formula  space group  system  experiment  functional  result
monoclinic Ga2S3  Cc  -  a = 11.127, b = 6.412, c = 7.038 Å (monoclinic alpha'-Ga2S3, 300 K, powder XRD, on the paper's own axes)  r²SCAN  unit-cell parameter a 11.26 Å; b lattice parameter 6.456 Å; unit-cell edge length c 7.060 Å
Nb3WMo2  -  (001)-cut slab, ~14 Å slab cut parallel to the {110} planes of the cubic parent structure  -  GGA-PBEsol  unit-cell parameter a 4.521 Å; b lattice parameter 6.403 Å; mean nearest-neighbor separation 2.727 Å; vertical height h between the lowest and highest atoms 11.21 Å
Li2VF6  P42/mnm  Zn_{Li}, 1 out of 8  -  r²SCAN  unit-cell parameter a 4.598 Å; unit-cell edge length c 8.950 Å; average of the 6 shortest interatomic distances from the doping site 2.017 Å; relative change in volume per atom 1.825 %
cotunnite HfO2  -  Gd_{Hf}, 1 out of 8  -  GGA-PBEsol  unit-cell parameter a 5.580 Å; b lattice parameter 3.329 Å; unit-cell edge length c 6.512 Å; average of the 9 shortest interatomic distances from the doping site 2.372 Å; relative change in volume per atom 2.977 %